Q: What does PET-OMat-S+D3(BJ) (machine-learned potential) give for ordered In0.5Ga0.5Sb [No. 156] (biaxially strained by +1% in the (0001) plane) (remark: without LO-TO splitting)?
A: The highest zone-center phonon frequency is 198 cm-1.

Task: estimate the DFT (LDA) result for Mn2GaAl2Ge [No. 99].
Answer: net magnetic moment 0.62 μB/atom

Q: What does HSE06@PBE give for BaHgGeSe4 [No. 40] ([001]–[010] shear strain: +3.6%)?
A: The calculated smallest direct gap is 2.212 eV.
As measured, unstrained BaHgGeSe4 (Ama2) has a band gap of 2.49 eV (powder).

Q: What does DFT-PBE give for an atomically thin sheet of WS2 (tungsten disulfide)?
A: The ionization energy is 5.71 eV.

Q: What does DFT-PBEsol give for MoPtS4 [P-6m2]?
A: The density of states within about 0.2 eV of the Fermi level is 0.536 states/eV per atom.

Q: What does DFT-PBEsol give for PtIr2NiSi4 [No. 6]?
A: The volume is 13.8 Å³/atom.

Q: What does Stillinger-Weber (force field) give for ZnS (zinc sulphide) [No. 156] (-3.6% uniaxial strain parallel to [0001])?
A: The energy relative to the unstrained cell is 6.104 meV/atom and the uniaxial stress, positive in tension is -2.936 GPa.

Q: What does DFT-PBEsol give for B1 lithium chloride (biaxially strained by +2% in the (001) plane, cell otherwise fixed)?
A: The lowest optical phonon at the zone centre (negative if imaginary) is 162.1 cm⁻¹, the mean electronic relative permittivity is 3.014, the long-wavelength refractive index (mean over directions) is 1.736 and the birefringence (extraordinary less ordinary index) is -0.004.
Experiment gives unstrained LiCl (Fm-3m) a refractive index of 1.662 (at 589.3 nm, immersion method). Experiment gives unstrained LiCl (NaCl type, Fm-3m) an electronic permittivity of 2.7 (infrared reflectivity oscillator fit).

Task: estimate the PET-MAD-S 1.6 (machine-learned potential) result for TiWVC2 [R3m] (+1.2% biaxial strain in the (0001) plane).
Answer: energy relative to the unstrained cell 4.209 meV/atom and mean in-plane stress, positive in tension 4.945 GPa

Q: What does DFT-PBE give for cubic Ba2BiTaO6 [Fm-3m]?
A: The volume is 16.4 Å³/atom.

Task: estimate the DFT-r2SCAN result for AlBN2 [No. 156].
Answer: calculated smallest direct gap 5.376 eV

Task: estimate the PET-MAD-S 1.6 (machine-learned potential) result for C15 KBi2.
Answer: volume 35.9 Å³/atom

Task: estimate the DFT-PBE result for ordered GaP0.5As0.5 [No. 156].
Answer: volume 22.2 Å³/atom

Task: estimate the DFT-PBEsol result for Fe3Pt2Ni3 [No. 115].
Answer: density of states within about 0.2 eV of the Fermi level 0.974 states/eV per atom, spin polarisation near the Fermi level -59.33 % and largest spin moment on one atom 2.841 μB

Task: estimate the MACE-MPA-0 (machine-learned potential) result for Fe3Co3Pt2 [No. 47].
Answer: bulk modulus 197 GPa

Q: What does DFT (LDA) give for Cr2O3 [R-3c] (+1% biaxial strain in the (0001) plane)?
A: The net magnetic moment is 0.00 μB/atom.

Task: estimate the DFT-PBE result for MgZn5S6 [No. 8] (+2% uniaxial strain parallel to [001]).
Answer: volume 20.8 Å³/atom

Task: estimate the PW91 result for fluorite-type cobalt disilicide (-3% uniaxial strain parallel to [111]).
Answer: calculated band gap 0.00 eV

Task: estimate the rev-vdW-DF2 result for SnTiMoTe6 [No. 8].
Answer: mean distance from the Te site to its 3 nearest neighbours 2.840 Å

Q: What does DFT-PBE give for RbLaZr2S6 [P4/mmm] (remark: doubtful: the gap is so narrow that the bands may be inverted)?
A: The mean electron effective mass is 0.24 m_e.

Q: What does DFT (LDA) give for InTe (indium monotelluride) [No. 160]?
A: The lowest optical phonon at the zone centre (negative if imaginary) is 33.93 cm⁻¹.

Q: What does PET-OMAD-S (machine-learned potential) give for ordered In0.375Ga0.625Sb [No. 6]?
A: The lowest optical phonon at the zone centre (negative if imaginary) is 27.45 cm⁻¹.

Q: What does PBE+D3(BJ) give for AgAu3S2 [No. 12] (remark: doubtful: the gap is so narrow that the bands may be inverted)?
A: The hole mass (harmonic mean over directions) is 1.303 m_e.

Task: estimate the DFT (LDA) result for RuFe5Pt2 [No. 65] ([100]–[010] shear strain: +2.25%).
Answer: density of states within about 0.2 eV of the Fermi level 1.458 states/eV per atom, spin polarisation near the Fermi level -0.93 % and largest spin moment on one atom 2.651 μB